Simulation summary

TiNi2Sn (space group Fm-3m) (at 8 GPa) was studied in DFT-PBEsol, where its atomic volume equals 13.2 Å³ per atom. Experiment gives TiNi2Sn (Fm-3m) at ambient pressure a volume of 14.11 Å³/atom (diffraction).

Within DFT-PBE, zincblende gallium phosphide (space group F-43m, #216) (pressure: 2 GPa) is found to have an atomic volume of 20.5 Å³ per atom. In the lab, GaP (F-43m) at ambient pressure shows a volume of 20.24 Å³/atom (diffraction).

Within PET-MAD-S 1.6 (machine-learned potential), antiperovskite InTi3C (space group Pm-3m, #221) is found to have an atomic volume of 15.1 Å³ per atom.

beta1-trinickel silicide (under uniaxial strain of -1.6% in the [111] direction) was studied in DFT-PBEsol, where its atomic volume equals 10.3 Å³ per atom.

GaRe3 (space group Pm-3n, #223) was studied in DFT-PBEsol, where its atomic volume equals 14.5 Å³ per atom.

Within DFT (r2SCAN), A15 SnZr3 (space group Pm-3n, #223) is found to have an atomic volume of 22.4 Å³ per atom. Measurements on it find a volume of 22.31 Å³/atom (diffraction).

Within EAM (force field), α-titanium (space group P6_3/mmc, #194) is found to have an atomic volume of 17.9 Å³ per atom. Experimentally, it has a volume of 17.64 Å³/atom (diffraction).

PbSb2O6 (lead metaantimonate) (space group P-31m, #162) ((0001) plane strained biaxially by +2%) was studied in PET-MAD-S 1.6 (machine-learned potential), where its atomic volume equals 15.1 Å³ per atom. As measured, unstrained PbSb2O6 (P-31m) has a volume of 14.49 Å³/atom (diffraction).

Within PET-MAD-S 1.6+D3(BJ) (machine-learned potential), Al2GaP3 (space group P3m1, #156) is found to have an atomic volume of 20.1 Å³ per atom.

wurtzite zinc selenide (space group P6_3mc, #186) was studied in DFT-PBEsol, where its atomic volume equals 22.4 Å³ per atom. In experiments on it, the volume is 22.39 Å³/atom (diffraction).

Within DFT (r2SCAN), PtMo2W (space group P4/mmm, #123) is found to have an atomic volume of 15.4 Å³ per atom.

Within DFT (r2SCAN), NbTiN2 (space group P-6m2, #187) is found to have an atomic volume of 10.3 Å³ per atom.

Within DFT-PBE, rocksalt yttrium monosulfide (space group Fm-3m, #225) (under uniaxial strain of +2% in the [110] direction) is found to have an atomic volume of 21.2 Å³ per atom. In experiments on unstrained YS (Fm-3m), the volume is 20.65 Å³/atom (diffraction).

HfSiC2 (space group P-4m2) (-3% uniaxial strain along [100]) was studied in DFT (LDA), where its atomic volume equals 12.5 Å³ per atom.

Within DFT (r2SCAN), SnGaSrH (space group P3m1, #156) (under uniaxial strain of +1.5% in the [0001] direction) is found to have an atomic volume of 22.4 Å³ per atom. In the lab, unstrained SnGaSrH (P3m1) shows a volume of 22.59 Å³/atom (diffraction).

Pb2SnS3 (space group P-3m1) was studied in DFT-PBEsol, where its atomic volume equals 25.0 Å³ per atom.

Within DFT-PBEsol, Ta2NbCN2 (space group P3m1) is found to have an atomic volume of 10.8 Å³ per atom.

layered lithium niobite ((0001) plane strained biaxially by +0.75%) was studied in DFT-PBEsol, where its atomic volume equals 9.5 Å³ per atom. In the lab, unstrained LiNbO2 (P63/mmc) shows a volume of 9.66 Å³/atom (diffraction).

zincblende aluminum arsenide (space group F-43m, #216) (under uniaxial strain of +1% in the [001] direction) was studied in GFN1-xTB (tight binding), where its atomic volume equals 21.8 Å³ per atom. In the lab, unstrained AlAs (F-43m) shows a volume of 22.67 Å³/atom (diffraction).

B1 strontium oxide (pressure: 9 GPa) was studied in rigid-ion Morse (force field), where its atomic volume equals 15.5 Å³ per atom. In experiments on SrO (Fm-3m) at ambient pressure, the volume is 17.19 Å³/atom (298 K, diffraction).

low cristobalite (silica) was studied in rigid-ion Morse (force field), where its atomic volume equals 13.3 Å³ per atom. In the lab, it shows a volume of 14.36 Å³/atom (301 K, diffraction).

ordered Si0.5Ge0.5 (space group Imm2, #44) was studied in DFT (r2SCAN), where its atomic volume equals 22.5 Å³ per atom.

fcc gold (pressure: 1.5 GPa) was studied in DFT-PBEsol, where its atomic volume equals 16.8 Å³ per atom. When Au (Fm-3m) at ambient pressure is measured, the volume is 16.96 Å³/atom (diffraction).

Within SevenNet-l3i5 (machine-learned potential), purple plague (AuAl2) (space group Fm-3m, #225) ((001) plane strained biaxially by +1%) is found to have an atomic volume of 18.7 Å³ per atom. Measurements on unstrained AuAl2 (Fm-3m) find a volume of 18.00 Å³/atom (diffraction).

Cd2CaP2 (space group P-3m1, #164) was studied in PET-OMAD-S (machine-learned potential), where its atomic volume equals 21.6 Å³ per atom. Measurements on it find a volume of 22.28 Å³/atom (diffraction).

Within PET-OMAD-S (machine-learned potential), rhombohedral aluminum carbide is found to have an atomic volume of 11.5 Å³ per atom. In experiments on it, the volume is 11.42 Å³/atom (diffraction).

ordered Ge0.75Si0.25 (space group P-4m2, #115) ((001) plane strained biaxially by +1.5%) was studied in DFT-PBE, where its atomic volume equals 23.4 Å³ per atom.

Within DFT (LDA), C15 TaV2 (space group Fd-3m) (+3% biaxial strain in the (001) plane) is found to have an atomic volume of 14.6 Å³ per atom. Measurements on unstrained TaV2 (Fd-3m) find a volume of 15.29 Å³/atom (diffraction).

ordered In0.5Ga0.5P0.5Sb0.5 (space group P4mm, #99) was studied in DFT-PBEsol, where its atomic volume equals 23.8 Å³ per atom.

B3 beryllium sulfide (under uniaxial strain of +2.4% in the [111] direction) was studied in DFT-PBEsol, where its atomic volume equals 14.5 Å³ per atom.

Within bond-order (force field), ZnTe (zinc telluride) (space group F-43m, #216) ((110) plane strained biaxially by -1%) is found to have an atomic volume of 27.1 Å³ per atom. In the lab, unstrained ZnTe (F-43m) shows a volume of 28.08 Å³/atom (diffraction).

Within DFT (LDA), zincblende indium phosphide (space group F-43m, #216) (pressure: 4 GPa) is found to have an atomic volume of 23.6 Å³ per atom. In the lab, InP (F-43m) at ambient pressure shows a volume of 25.03 Å³/atom (diffraction).